Computed values

Formula, Functional, Remark, Volume [Å³ per atom], experimental value
CsCl-type MnPt, DFT-PBE, not the ground state, 15.4, MnPt (P4/mmm): volume 14.66 Å³/atom (diffraction)